DFT results

HSE03 predicts that a sheet of N2S3Cl2 [P21] (1 layer) has a computed electronic band gap of 2.4 eV.
r²SCAN+D3(BJ) predicts that AgC₄NH₃I [P1̄, triclinic] has an a-axis lattice constant of 4.600 Å, a b-axis lattice constant of 7.644 Å and a unit cell dimension c of 9.219 Å. Experiment gives AgC4NH3I (P-1) a = 4.592, b = 7.819, c = 9.325 Å (single crystal, 110 K, single-crystal X-ray diffraction, on the paper's own axes).
LDA gives a HgSbTeI(010) slab [Cm, monoclinic] (6.4 Å thick) an IP of 5.2 eV.
PBEsol predicts that a Nb₄BSi(101) slab [P4/mcc, tetragonal] (5.7 Å thick) has an E_vac − EF of 3.7 eV.
LDA gives Mg₂PbSiP₄ [I4̄, tetragonal] an isotropic shear modulus μ (Hill approximation) of 27.78 GPa, a VRH-averaged elastic modulus E of 73.18 GPa, an ω_max(Γ) of the simulation cell of 465.9 cm⁻¹, a Voigt-Reuss-Hill Poisson ratio ν_VRH of 0.317, a speed of sound (longitudinal, polycrystalline) of 5.283 km s⁻¹ and an isotropic aggregate VS of 2.734 km s⁻¹.
r²SCAN predicts that a neutral Al vacancy (13-fold site) in Rh3Al4 [R-3m] (28-atom cell) has a density of states within about 0.4 eV of the Fermi energy of 0.424 states/eV per atom.
SevenNet-l3i5 (machine-learned potential) predicts that intermetallic Sc₃RhCu₂ [P3̄m1, trigonal] has a bulk elastic modulus of 107 GPa.
PBEsol predicts that a Vac_Sr× center (site 1 of 3) in ordered Ba₀.₂₅Sr₀.₇₅ZrO₃ [Pm, monoclinic] (supercell size: 40 atoms) has a total magnetic moment per cell of 2 Bohr magnetons and a maximum site-projected spin moment of 0.160 Bohr magnetons.
r²SCAN predicts that Mg₂Zn₄S₅Te [P3, trigonal] has an a-axis lattice constant of 6.881 Å and a unit cell dimension c of 6.426 Å.
PBEsol predicts that a Vac_Zr× center (site 3 of 8) in zirconium arsenide (Zr₇As₄) [P1̄, triclinic] (supercell of 44 atoms, under zirconium-rich conditions) has a formation energy E_f of 2.7 eV.
SOGGA predicts that CuGeNO [Pmc2₁, orthorhombic] has a mean high-frequency relative permittivity of 5.457 and a n∞ (orientational average) of 2.336.
PBEsol gives InBiS2 [C2/m] a computed electronic band gap of 0.0 eV.